First-principles data

We ran r2SCAN on zircon-type LuVO₄ and found that its lattice parameter along the a axis is 7.033 Å, its c is 6.230 Å, its crystallographic density Dx is 6.248 g/cm3 and its avg. NN distance rNN is 1.800 Å. Experimentally, LuVO4 (I41/amd) has a = 7.024, c = 6.229 Å (single crystal, 296 K, single-crystal XRD) and a density of 6.266 g/cm³ (zircon-type, single crystal, 296 K, X-ray density, single-crystal X-ray diffraction).